First-principles data

When LaSc3N4 (space group Pm-3m) (Imma-type order, 50% pairs of dissimilar atoms) is calculated with PET-OMAD-S (machine-learned potential), the volume is 13 Å³ per atom.

When VTiCN (space group R3m) (-1% uniaxial strain along [1-100]) is calculated with DFT-PBEsol, the volume is 9 Å³ per atom.

We ran PET-OMat-S (machine-learned potential) on KAu5 (space group P6/mmm) and found that its volume is 22 Å³ per atom. Experiment gives it a volume of 20.75 Å³/atom (diffraction).

When Mo2GeSi3 (space group Amm2) is calculated with DFT-PBE, the volume is 14 Å³ per atom.

When Ta3VC4 (space group Pm-3m) is calculated with SevenNet-0 (machine-learned potential), the volume is 11 Å³ per atom.

We ran DFT-PBEsol on zirconium orthosilicate (space group P2) and found that its volume is 19 Å³ per atom. In experiments on ZrSiO4 (I41/amd), the volume is 10.91 Å³/atom (diffraction).

We ran MACE-MPA-0 (machine-learned potential) on AlSi2Se6 (space group C222) (remark: doubtful: it relaxed to a cell whose proportions differ from the given one's by over 8%) and found that its volume is 35 Å³ per atom.

When Sr2HfMnO6 (space group P4/mmm) ((001) plane strained biaxially by +1.2%) is calculated with DFT-PBEsol (remark: not the ground state), the volume is 13 Å³ per atom.

When ordered CdSe0.5S0.5 (space group R3m) is calculated with DFT-PBE, the volume is 28 Å³ per atom.

We ran PET-OMat-S (machine-learned potential) on Mg2Pb3Se5 (space group I4/mmm) (+0.8% uniaxial deformation along [100]) and found that its volume is 27 Å³ per atom.

When K2PdBr4 (space group P4/mmm) is calculated with RPBE, the volume is 40 Å³ per atom. Experimentally, it has a volume of 33.79 Å³/atom (diffraction).

We ran PET-OMAD-S+D3(BJ) (machine-learned potential) on ordered Ga0.5Al0.5P (space group P-4m2) and found that its volume is 20 Å³ per atom.

When PtPd2 (space group Fmmm) is calculated with DFT-PBEsol, the volume is 15 Å³ per atom.

We ran DFT-PBEsol on BaPdO2 (space group P4/mmm) and found that its volume is 16 Å³ per atom.

When TiAuAg2 (space group P4/mmm) is calculated with PET-OMat-S (machine-learned potential), the volume is 18 Å³ per atom.

We ran SevenNet-l3i5 (machine-learned potential) on lithium sulphide (space group P6_3/mmc) and found that its volume is 14 Å³ per atom. In experiments on Li2S (Fm-3m), the volume is 15.62 Å³/atom (diffraction).

We ran DFT-PBEsol on YScTa2O8 (space group Cm) and found that its volume is 13 Å³ per atom.

We ran Stillinger-Weber (force field) on ordered Zn0.75Hg0.25Te (space group Amm2) (ordered Ima2 structure) and found that its volume is 30 Å³ per atom.

We ran MACE-MPA-0 (machine-learned potential) on Pb2Ge2SeTe3 (space group Pmmm) and found that its volume is 30 Å³ per atom.

When ordered K1.5Na0.5O (space group Pn-3m) (at 4 GPa) is calculated with DFT-PBEsol, the volume is 18 Å³ per atom.

We ran MACE-MPA-0 (machine-learned potential) on Li8HfO6 (space group R-3) ((0001) plane strained biaxially by +0.8%) and found that its volume is 9 Å³ per atom.

When CSi7 (space group Amm2) ((100) plane strained biaxially by +2.4%) is calculated with DFT (LDA), the volume is 17 Å³ per atom.

We ran DFT-PBE on Cu2InAlO4 (space group P-3m1) and found that its volume is 12 Å³ per atom.

We ran EAM (force field) on CoCuAl4 (space group R-3m) and found that its volume is 17 Å³ per atom.

We ran DFT-PBE on Pb2SeTe (space group Imma) and found that its volume is 33 Å³ per atom.

When ordered Hf0.25Zr0.75O2 (space group Pmm2) (-2.4% uniaxial deformation along [010]) is calculated with MACE-MPA-0 (machine-learned potential), the volume is 12 Å³ per atom.

We ran DFT-PBEsol on stannite copper cadmium tin selenide (space group I-42m) (at 2 GPa) and found that its volume is 23 Å³ per atom. In the lab, Cu2CdSnSe4 (I-42m) at ambient pressure shows a volume of 24.26 Å³/atom (diffraction).

When Ag3Cu3In2 (space group Pmm2) (-2% uniaxial strain along [100]) is calculated with PET-OMat-S (machine-learned potential) (remark: doubtful: it relaxed to a cell whose proportions differ from the given one's by over 8%), the volume is 18 Å³ per atom.

We ran DFT-PBEsol on sillimanite (Al2SiO5) ((100) plane strained biaxially by +1.5%) and found that its volume is 11 Å³ per atom. Measurements on unstrained Al2SiO5 (Pnma) find a volume of 10.35 Å³/atom (diffraction).

When LaNiLi (space group P-62m) (-1.2% uniaxial deformation along [0001]) is calculated with PET-MAD-S 1.6 (machine-learned potential), the volume is 20 Å³ per atom.

We ran DFT-PBE on BiSbO2Te2 (space group Cmmm) (at 3 GPa) and found that its volume is 24 Å³ per atom.

When Sr2PNbO6 (space group P4/mmm) is calculated with SevenNet-l3i5 (machine-learned potential), the volume is 13 Å³ per atom.